Simulation summary

Q: What does MACE-MPA-0 (machine-learned potential) give for rhombohedral TlAuP<sub>2</sub> (R3m)?
A: The polycrystalline shear modulus in the Voigt-Reuss-Hill approximation is 10.37 GPa, the VRH Young's modulus is 29.26 GPa, the C<sub>11</sub> is 81.99 GPa, the C<sub>12</sub> is 51.62 GPa, the C<sub>13</sub> is 39.30 GPa and the C<sub>33</sub> is 73.85 GPa.

Q: What does r2SCAN+rVV10 give for Ga2SeS (P-3m1)?
A: The polycrystalline shear modulus in the Voigt-Reuss-Hill approximation is 21.39 GPa, the VRH Young's modulus is 53.07 GPa, the C<sub>11</sub> is 112.9 GPa, the C<sub>12</sub> is 29.75 GPa and the C<sub>13</sub> is 9.93 GPa.

Task: estimate the PET-OMat-S (machine-learned potential) result for MgMnSe2 (P-4m2).
Answer: polycrystalline shear modulus in the Voigt-Reuss-Hill approximation 13.23 GPa, VRH Young's modulus 36.19 GPa, ω<sub>max</sub>(Γ) of the simulation cell 276.1 cm⁻¹, Poisson's ratio from the Hill-averaged bulk and shear moduli 0.368, v<sub>L</sub> (polycrystal) 4.106 km s⁻¹ and transverse sound velocity v<sub>t</sub> of the polycrystalline aggregate 1.878 km s⁻¹

Q: What does PET-OMAD-S+D3(BJ) (machine-learned potential) give for hexagonal Ge<sub>3</sub>Sn<sub>3</sub>N<sub>8</sub> (P-6)?
A: The polycrystalline shear modulus in the Voigt-Reuss-Hill approximation is 56.24 GPa, the VRH Young's modulus is 141.3 GPa, the C<sub>11</sub> is 158.7 GPa, the C<sub>12</sub> is 70.20 GPa, the C<sub>13</sub> is 36.60 GPa and the C<sub>33</sub> is 277.1 GPa.

Task: estimate the MACE-MPA-0 (machine-learned potential) result for monoclinic InGa<sub>2</sub>AlO<sub>6</sub> (Cm).
Answer: polycrystalline shear modulus in the Voigt-Reuss-Hill approximation 61.23 GPa, VRH Young's modulus 160.6 GPa, Poisson's ratio from the Hill-averaged bulk and shear moduli 0.312, v<sub>L</sub> (polycrystal) 6.429 km s⁻¹, transverse sound velocity v<sub>t</sub> of the polycrystalline aggregate 3.362 km s⁻¹ and Θ<sub>D</sub> (elastic) 495.2 K

Q: What does PET-MAD-S 1.6 (machine-learned potential) give for Ga3AlP2N2 (P3m1)?
A: The polycrystalline shear modulus in the Voigt-Reuss-Hill approximation is 63.32 GPa, the VRH Young's modulus is 160.5 GPa, the C<sub>11</sub> is 192.7 GPa, the C<sub>12</sub> is 64.66 GPa, the C<sub>13</sub> is 69.06 GPa and the C<sub>33</sub> is 254.3 GPa.

Q: What does PET-OMat-S (machine-learned potential) give for WMoGe2Si2 (P4mm)?
A: The polycrystalline shear modulus in the Voigt-Reuss-Hill approximation is 139.6 GPa, the VRH Young's modulus is 333.4 GPa, the C<sub>11</sub> is 327.0 GPa, the C<sub>12</sub> is 124.8 GPa, the C<sub>13</sub> is 85.35 GPa and the C<sub>33</sub> is 391.1 GPa.

Task: estimate the DFT-PBEsol result for Na6PBi (P-6m2) (remark: doubtful).
Answer: polycrystalline shear modulus in the Voigt-Reuss-Hill approximation 9.87 GPa, VRH Young's modulus 25.71 GPa, C<sub>11</sub> 37.25 GPa, C<sub>12</sub> 23.32 GPa, C<sub>13</sub> 5.36 GPa and C<sub>33</sub> 52.86 GPa

Task: estimate the PET-MAD-S 1.6 (machine-learned potential) result for rhombohedral silver aluminum telluride (AgAlTe<sub>2</sub>) (R-3m).
Answer: polycrystalline shear modulus in the Voigt-Reuss-Hill approximation 24.15 GPa, VRH Young's modulus 63.63 GPa, C<sub>11</sub> 101.0 GPa, C<sub>12</sub> 38.16 GPa, C<sub>13</sub> 40.11 GPa and C<sub>33</sub> 84.99 GPa

Q: What does PET-MAD-S 1.6 (machine-learned potential) give for orthorhombic Nb<sub>8</sub>C<sub>3</sub>N<sub>5</sub> (Pmmm)?
A: The polycrystalline shear modulus in the Voigt-Reuss-Hill approximation is 113.8 GPa and the VRH Young's modulus is 298.0 GPa.

Task: estimate the MACE-MPA-0 (machine-learned potential) result for orthorhombic AuNi<sub>2</sub> (Immm).
Answer: polycrystalline shear modulus in the Voigt-Reuss-Hill approximation 50.94 GPa, VRH Young's modulus 138.0 GPa, Poisson's ratio from the Hill-averaged bulk and shear moduli 0.355, v<sub>L</sub> (polycrystal) 4.162 km s⁻¹, transverse sound velocity v<sub>t</sub> of the polycrystalline aggregate 1.975 km s⁻¹ and Θ<sub>D</sub> (elastic) 279.1 K

Q: What does SevenNet-l3i5+D3(BJ) (machine-learned potential) give for trigonal In<sub>3</sub>GaSe<sub>4</sub> (P3m1)?
A: The polycrystalline shear modulus in the Voigt-Reuss-Hill approximation is 11.33 GPa, the VRH Young's modulus is 29.95 GPa, the C<sub>11</sub> is 61.82 GPa, the C<sub>12</sub> is 31.46 GPa, the C<sub>13</sub> is 11.55 GPa and the C<sub>33</sub> is 36.02 GPa.

Task: estimate the MACE-MPA-0 (machine-learned potential) result for wurtzite ZnTe (P63mc).
Answer: polycrystalline shear modulus in the Voigt-Reuss-Hill approximation 20.79 GPa, VRH Young's modulus 54.32 GPa, C<sub>11</sub> 76.68 GPa, C<sub>12</sub> 36.88 GPa, C<sub>13</sub> 26.40 GPa and C<sub>33</sub> 88.12 GPa
When ZnTe (F-43m) is measured, the shear modulus is 23.4 GPa and the Young's modulus is 61.1 GPa.

Task: estimate the Stillinger-Weber (force field) result for monoclinic Cd<sub>3</sub>ZnSe<sub>4</sub> (Pc).
Answer: polycrystalline shear modulus in the Voigt-Reuss-Hill approximation 31.33 GPa, VRH Young's modulus 79.47 GPa, ω<sub>max</sub>(Γ) of the simulation cell 308.0 cm⁻¹, energy per atom referenced to the P21 atomic arrangement 0.927 meV atom⁻¹, Poisson's ratio from the Hill-averaged bulk and shear moduli 0.268 and v<sub>L</sub> (polycrystal) 4.183 km s⁻¹

Task: estimate the DFT (LDA) result for GaAlNP (P3m1).
Answer: polycrystalline shear modulus in the Voigt-Reuss-Hill approximation 66.81 GPa, VRH Young's modulus 169.5 GPa, C<sub>11</sub> 213.3 GPa, C<sub>12</sub> 80.44 GPa, C<sub>13</sub> 61.76 GPa and C<sub>33</sub> 265.1 GPa

Q: What does SevenNet-l3i5+D3(BJ) (machine-learned potential) give for monoclinic Y<sub>6</sub>TaNbO<sub>14</sub> (C2/m)?
A: The polycrystalline shear modulus in the Voigt-Reuss-Hill approximation is 84.26 GPa, the VRH Young's modulus is 216.2 GPa, the Poisson's ratio from the Hill-averaged bulk and shear moduli is 0.283, the v<sub>L</sub> (polycrystal) is 6.909 km s⁻¹, the transverse sound velocity v<sub>t</sub> of the polycrystalline aggregate is 3.800 km s⁻¹ and the Θ<sub>D</sub> (elastic) is 531.7 K.